{"formula": "ordered LiTa0.5Nb0.5O3", "sg": "C2, no. 5", "case": "+1% biaxial strain in the (100) plane", "xc": "r2SCAN", "maximum first-shell bond length around lithium [Å]": 2.087, "strain perpendicular to the (100) plane [%]": 0.004}
{"formula": "Ge", "sg": "I4/mmm, no. 139", "case": "started as Immm", "xc": "RPBE", "remark": "doubtful: it includes the strain energy of another functional's geometry", "energy relative to the diamond cubic phase [meV atom⁻¹]": 364.8}
{"formula": "Y2HfTiO7", "sg": "C2/m, no. 12", "case": "C2/m order with 100% unlike pairs", "xc": "MACE-MPA-0 (machine-learned potential)", "G_VRH [GPa]": 36.60, "modulus of elasticity (Hill average) [GPa]": 99.11, "maximum phonon frequency at Γ (simulation cell) [1/cm]": 792.3, "energy relative to the Cm ordering [meV atom⁻¹]": 0.608, "Voigt-Reuss-Hill Poisson ratio ν_VRH": 0.354, "polycrystalline longitudinal elastic wave velocity vl [km s⁻¹]": 5.759}
{"formula": "GaAlNAs", "sg": "R3m", "case": "-0.5% uniaxial strain along [0001]", "xc": "PBE", "average DOS within approximately ±0.2 eV of the Fermi level [states/eV per atom]": 0.149, "ΔE vs. the undeformed cell [meV atom⁻¹]": 0.276, "tension-positive uniaxial stress [GPa]": -0.941}
{"formula": "K2WCl6", "sg": "Fm-3m, no. 225", "case": "+0.5% biaxial strain in the (001) plane", "xc": "r2SCAN", "average DOS within approximately ±0.2 eV of the Fermi level [states/eV per atom]": 1.157, "ΔE vs. the undeformed cell [meV atom⁻¹]": 0.063, "avg. in-plane stress (+ = tension) [GPa]": 0.111}
{"formula": "ordered ZnGa0.5Al1.5O4", "sg": "R-3m, no. 166", "xc": "SevenNet-0 (machine-learned potential)", "elastic modulus C44 [GPa]": 70.27}
{"formula": "ordered Hf0.25Ti0.75O2", "sg": "C222, no. 21", "case": "+4.5% biaxial strain in the (010) plane", "xc": "PBE0", "calculated energy gap [eV]": 4.1}
{"formula": "WMoO6", "sg": "P4mm", "case": "at 3 GPa", "xc": "PBEsol", "remark": "doubtful", "smallest first-neighbour distance of oxygen [Å]": 1.718}
{"formula": "Ag2CuSn", "sg": "Pmm2, no. 25", "xc": "PBE", "average DOS within approximately ±0.2 eV of the Fermi level [states/eV per atom]": 0.279}
{"formula": "TiVO4", "sg": "I-4m2", "case": "started as I-4m2", "xc": "PBE", "cell volume per atom [A^3/atom]": 11}
{"formula": "ordered Sc0.6In0.4N", "sg": "C2/m, no. 12", "case": "+1% uniaxial strain along [001]", "xc": "r2SCAN", "calculated energy gap [eV]": 1.6}
{"formula": "La2Sc2PbSi", "sg": "I4mm, no. 107", "xc": "PET-OMAD-S (machine-learned potential)", "E_f [eV/atom]": -0.5}
{"formula": "Ge2N2O", "sg": "Cmc21, no. 36", "xc": "vdW-DF", "electron band mass [mₑ]": 0.33}
{"formula": "NbMo3", "sg": "P4/mmm, no. 123", "xc": "PBEsol", "cell parameter a [Å]": 4.470, "c-axis lattice parameter [Å]": 3.163, "density [g/cm³]": 10.00, "mean nearest-neighbour (NN) spacing [Å]": 2.738}
{"formula": "Sn2S3Se", "sg": "Pm", "case": "on the lattice of W2S3Se", "xc": "SCAN", "calculated energy gap [eV]": 0.0}
{"formula": "NiCu", "sg": "P-6m2, no. 187", "case": "-3% biaxial strain in the (0001) plane", "xc": "r2SCAN", "remark": "doubtful", "calculated energy gap [eV]": 0.0}
{"formula": "M-type LuTaO4", "sg": "C2/c", "xc": "PBEsol", "density [g/cm³]": 9.930, "mean nearest-neighbour (NN) spacing [Å]": 1.955, "cell parameter a [Å]": 6.878, "c-axis lattice parameter [Å]": 5.010, "lattice parameter β (conventional cell) [degrees]": 130.9, "measured": "LuTaO4 (phase not stated): density 9.75 g/cm³"}
{"formula": "ScGeSbSe4", "sg": "Cmme, no. 67", "xc": "HSE06", "calculated energy gap [eV]": 0.2}
{"formula": "PbAl2ZrO6", "sg": "I-42m, no. 121", "xc": "r2SCAN", "cell parameter a [Å]": 5.229, "c-axis lattice parameter [Å]": 7.568, "density [g/cm³]": 7.196, "mean nearest-neighbour (NN) spacing [Å]": 1.995, "smallest first-neighbour distance of zirconium [Å]": 2.131, "maximum first-shell bond length around zirconium [Å]": 2.131}
{"formula": "B2AlP2Sb", "sg": "P3m1, no. 156", "xc": "MACE-MPA-0 (machine-learned potential)", "lowest q = 0 optical phonon frequency ν_opt (minus sign if imaginary) [1/cm]": 89.74}
{"formula": "Li4MoFe3P4", "sg": "Amm2, no. 38", "case": "-3% biaxial strain in the (100) plane, other dimensions held", "xc": "PBE", "mean nearest-neighbour (NN) spacing [Å]": 2.327, "smallest first-neighbour distance of phosphorus [Å]": 2.207, "maximum first-shell bond length around phosphorus [Å]": 2.780}
{"formula": "ordered Mg0.25Cd0.5Zn0.25S", "sg": "P3m1, no. 156", "case": "+1.5% biaxial strain in the (0001) plane", "xc": "PET-OMAD-S (machine-learned potential)", "cell volume per atom [A^3/atom]": 23}
{"formula": "Ga5N2As3", "sg": "Imm2, no. 44", "xc": "PET-MAD-S 1.6 (machine-learned potential)", "E_f [eV/atom]": -0.3}
{"formula": "Na4PtO4", "sg": "I4/m, no. 87", "xc": "SevenNet-0 (machine-learned potential)", "K0 [GPa]": 24}
{"formula": "NiZnInP", "sg": "P3m1, no. 156", "xc": "r2SCAN", "average DOS within approximately ±0.2 eV of the Fermi level [states/eV per atom]": 0.364, "Fermi velocity averaged over the Fermi surface [10⁵ m/s]": 7.597}
{"formula": "Ge2CTe6", "sg": "C222, no. 21", "xc": "MACE-MPA-0 (machine-learned potential)", "E_f [eV/atom]": 0.5}
{"formula": "wurtzite SiGe", "sg": "P63mc", "xc": "HSE06", "calculated energy gap [eV]": 1.0, "measured": "Si0.5Ge0.5 (alloy, amorphous): optical gap 1.43 eV (film, hydrogenated a-Si,Ge:H, about 50 at.% Ge, magnetron sputtered, Tauc plot)"}
{"formula": "4H-SiC", "case": "+1% uniaxial strain along [0001]", "xc": "PBE+D3(BJ)", "lowest q = 0 optical phonon frequency ν_opt (minus sign if imaginary) [1/cm]": 190.8, "relative permittivity εr (electronic contribution, averaged over directions)": 7.098, "measured": "unstrained SiC (4-layer polytype, P63mc): electronic permittivity 6.56 (in the basal plane, long-wavelength limit of Cauchy fit to measured indices)"}
{"formula": "Al3PAsSb", "sg": "Imm2, no. 44", "case": "on the lattice of Ga3PAsSb", "xc": "PBEsol", "G_VRH [GPa]": 36.37, "modulus of elasticity (Hill average) [GPa]": 93.82, "Voigt-Reuss-Hill Poisson ratio ν_VRH": 0.290, "polycrystalline longitudinal elastic wave velocity vl [km s⁻¹]": 5.826, "vt (polycrystal) [km s⁻¹]": 3.170}
{"formula": "BaPdNiAs2", "sg": "I-4m2, no. 119", "xc": "PBEsol", "calculated energy gap [eV]": 0.0}
{"formula": "CdI2-type SnSe2", "xc": "PBE+D3(BJ)", "elastic modulus C33 [GPa]": 30.74, "elastic modulus C44 [GPa]": 10.75}
{"formula": "RuNbO4", "sg": "Cmmm, no. 65", "case": "-1% biaxial strain in the (001) plane", "xc": "SevenNet-0 (machine-learned potential)", "cell volume per atom [A^3/atom]": 11}